DFT results

Formula & Space group & Theory & Volume [Å³/atom] & expt. \\
\hline
Cs$_2$HgS & R3m & r2SCAN+rVV10 & 46.5 & - \\
Li$_6$TiSi$_2$O$_9$ & Cmc2$_1$ & DFT-r2SCAN & 10.2 & - \\
AuGaO$_3$ & Pmma & r2SCAN+rVV10 & 13.0 & - \\
rhombohedral perovskite CsGeI$_3$ & - & r2SCAN+rVV10 & 42.0 & volume 42.79 Å³/atom (293 K, diffraction) \\